First-principles data

1. strontium hafnate [P4mm], pressure: 10 GPa: HSEsol computed band-gap energy 5.30 eV; vs measured: SrHfO3 (cubic perovskite, Pm-3m) at ambient pressure: band gap = 6.1 eV
2. ordered Mg0.5Zn0.5O [Pmn21], under biaxial strain of +1.6% in the (001) plane: HSE06@PBE computed band-gap energy 3.52 eV; vs measured: Mg0.5Zn0.5O (alloy, P63mc): band gap = 4.5 eV (film)
3. ordered Cd0.5Hg0.5Se [P-4m2]: HSEsol computed band-gap energy 0.56 eV
4. Mg2AsCl [R3m], under biaxial strain of +1.5% in the (0001) plane: LAK computed band-gap energy 0.45 eV
5. vanadium disulfide [Pa-3]: r2SCAN computed band-gap energy 0.00 eV
6. Pd2KO3 [R-3m], (0001) biaxial strain, ε∥ = +1%, ε⊥ = 0: PBEsol computed band-gap energy 0.26 eV
7. AlBaSiH [P3m1], under biaxial strain of +3% in the (10-10) plane: GW (G0W0 from PBE) (remark: doubtful: the step to a band edge, which was taken from another method's bands, may not hold here) computed band-gap energy 1.01 eV
8. NbWSe4 [P-3m1]: PBEsol computed band-gap energy 0.00 eV
9. germanium monosulfide [R3m], (0001) biaxial strain, ε∥ = -3%, ε⊥ = 0: LDA computed band-gap energy 0.00 eV; vs measured: unstrained GeS (Pnma): band gap = 1.59 eV (single crystal, room-temperature absorption)
10. ordered ZnS0.5Te0.5 [R3m]: HSE06@PBE computed band-gap energy 1.14 eV; vs measured: ZnS0.5Te0.5 (alloy): band gap = 2.36 eV
11. Sb2SeTe2, sheet: HSE06@PBE computed band-gap energy 1.14 eV
12. ordered In0.5Ga1.5O3 [R3]: PBE+D3(BJ) computed band-gap energy 2.11 eV; vs measured: In0.5Ga1.5O3 (alloy, monoclinic beta-Ga2O3 type (dominant), C2/m): band gap = 4.55 eV (film)
13. h-BN [P63/mmc]: GW (G0W0 from LDA) computed band-gap energy 4.96 eV; vs measured: band gap = 5.9 eV (hexagonal)
14. ordered MoS0.5Se1.5 [P-3m1], (0001) biaxial strain, ε∥ = +1.5%, ε⊥ = 0: GFN1-xTB (tight binding) (remark: doubtful: it relaxed to a cell whose proportions differ from the given one's by over 8%) computed band-gap energy 0.65 eV
15. Ge2ZrHfO6 [Pmm2]: HSEsol computed band-gap energy 2.25 eV
16. In2ScYN4 [Pmm2]: HSE06 computed band-gap energy 2.35 eV
17. HfTeF2 [P4/mmm]: PBE (remark: doubtful: the gap is so narrow that the bands may be crossed or inverted) computed band-gap energy 0.11 eV
18. FeMn3La4Si4 [Pmm2]: MS2 (remark: doubtful) computed band-gap energy 0.00 eV
19. Ge2SSe [Pmn21]: GW (G0W0 from PBE) computed band-gap energy 1.10 eV; vs measured: Ge2SSe (alloy, Pnma): band gap = 1.28 eV (optical absorption)
20. wurtzite GaP [P63mc], -1.5% biaxial strain in the (0001) plane: PBEsol computed band-gap energy 1.27 eV; vs measured: GaP (wurtzite, P63mc): band gap = 2.13 eV (nanostructure, 4 K)
21. PbSiGe6 [Amm2]: PBEsol computed band-gap energy 0.00 eV
22. ZrHf2S3Se3 [P3m1]: GW (G0W0 from PBE) computed band-gap energy 0.90 eV
23. AgRbI2 [P-3m1], lattice parameters set to RbAgBr2 values: r2SCAN computed band-gap energy 2.82 eV
24. KAlMo2O8 [P-3m1], -2.4% biaxial strain in the (0001) plane: HSE06@PBE computed band-gap energy 5.68 eV
25. NbTiN2 [C2/m], -0.75% [010] uniaxial strain: PBEsol computed band-gap energy 0.00 eV
26. In2Ni9Nb [P4/mmm], lattice parameters set to NbNi9Al2 values: WC computed band-gap energy 0.00 eV
27. 3C-silicon carbide, under biaxial strain of -1% in the (001) plane: PBE+D3(BJ) computed band-gap energy 1.25 eV; vs measured: unstrained SiC (zincblende, F-43m): band gap = 2.42 eV (300 K, indirect)
28. Pb3STe2 [I4/mmm], -0.8% biaxial strain in the (001) plane: LDA computed band-gap energy 0.19 eV
29. ordered In0.75Ga0.25N [P-43m]: PBE0 computed band-gap energy 1.68 eV
30. Lu2GeSiO7 [Pm]: HSE06@PBE computed band-gap energy 5.84 eV
31. orthorhombic NiGe [Pnma], +1.6% biaxial strain in the (001) plane, other dimensions held: PBE computed band-gap energy 0.00 eV
32. CdSiSeTe2 [R3m], -3.6% biaxial strain in the (0001) plane, other dimensions held: LDA computed band-gap energy 0.00 eV